Compound  Theory  Volume [Å³ per atom]  experiment
rock-salt gadolinium monoarsenide  BEEF-vdW  26  volume 25.08 Å³/atom (diffraction)